Simulation summary

1. monoclinic CsBaSb4 (space group Pm, no. 6), -1% biaxial strain in the (100) plane: revPBE+D3(BJ) volume 37.7 Å³ per atom
2. trigonal GaBN2 (space group P3m1, no. 156): r2SCAN volume 8.6 Å³ per atom
3. tetragonal PbGeO2 (space group P4mm, no. 99): rev-vdW-DF2 volume 16.5 Å³ per atom
4. brookite (TiO2), +0.8% biaxial strain in the (010) plane: PBEsol volume 10.7 Å³ per atom [lab value: unstrained TiO2 (Pbca): volume = 10.72 Å³/atom (diffraction)]
5. monoclinic LiSb3O8 (space group P21/c, no. 14), at 3 GPa: PET-OMat-S (machine-learned potential) volume 11.5 Å³ per atom [lab value: LiSb3O8 (P21/c) at ambient pressure: volume = 11.20 Å³/atom (diffraction)]
6. trigonal Ti3Nb3C4 (space group P3m1, no. 156): PET-OMAD-S (machine-learned potential) volume 12.6 Å³ per atom
7. hexagonal CoRu2Cu (space group P-6m2, no. 187): PET-OMat-S (machine-learned potential) volume 12.7 Å³ per atom
8. monoclinic Ga5P2AsSb2 (space group Cm, no. 8), -4.5% uniaxial strain along [001]: SevenNet-0 (machine-learned potential) volume 24.0 Å³ per atom
9. tetragonal CuSe (space group P4/nmm, no. 129), +1.6% biaxial strain in the (001) plane: PBE+D3(BJ) volume 18.3 Å³ per atom [lab value: unstrained CuSe (P63/mmc): volume = 19.31 Å³/atom (diffraction)]
10. tetragonal Sr3Ti2SnO9 (space group P4/mmm, no. 123), +3% biaxial strain in the (001) plane: rigid-ion Morse (force field) volume 13.0 Å³ per atom
11. cubic CaVO3 (space group Pm-3m, no. 221), at 2.5 GPa: BLYP volume 11.2 Å³ per atom
12. HfGeO4 (space group P-421m): r2SCAN volume 10.9 Å³ per atom [lab value: HfGeO4 (I41/a): volume = 10.34 Å³/atom (diffraction)]
13. monoclinic Pt2S2SeTe (space group Cm, no. 8): optB88-vdW volume 21.1 Å³ per atom
14. orthorhombic W5Co (space group Cmmm, no. 65), at 7.5 GPa: EAM (force field) volume 15.0 Å³ per atom
15. ZrBeSi (space group P63/mmc), -0.75% biaxial strain in the (10-10) plane: PBEsol volume 14.1 Å³ per atom
16. cubic BaTiO3 (space group Pm-3m, no. 221), -1.2% biaxial strain in the (001) plane: PET-OMat-S (machine-learned potential) volume 12.9 Å³ per atom [lab value: unstrained BaTiO3 (Pm-3m): volume = 12.86 Å³/atom (diffraction)]
17. monoclinic AgZn2GaO4 (space group P2/m, no. 10), at 2 GPa: PBEsol volume 11.1 Å³ per atom
18. orthorhombic Ti3Co2NiSi3 (space group Amm2, no. 38), +2.25% biaxial strain in the (001) plane: PBE volume 13.4 Å³ per atom
19. orthorhombic NaScBi2As2 (space group Pmm2, no. 25): PET-OMat-S (machine-learned potential) volume 26.1 Å³ per atom
20. trigonal Si3Ge5 (space group P3m1, no. 156): PBE volume 22.5 Å³ per atom
21. monoclinic TiNbI8 (space group C2, no. 5): PBE+D3(BJ) volume 36.1 Å³ per atom
22. rock-salt AgBr (space group Fm-3m, no. 225), at 1 GPa: LDA volume 21.3 Å³ per atom [lab value: AgBr (Fm-3m) at ambient pressure: volume = 24.04 Å³/atom (diffraction)]
23. tetragonal EuZrO2S (space group P4/mmm, no. 123): PBEsol volume 17.2 Å³ per atom
24. SrCaCd4Sb4 (space group P-3m1), +1% biaxial strain in the (0001) plane: PBEsol volume 29.2 Å³ per atom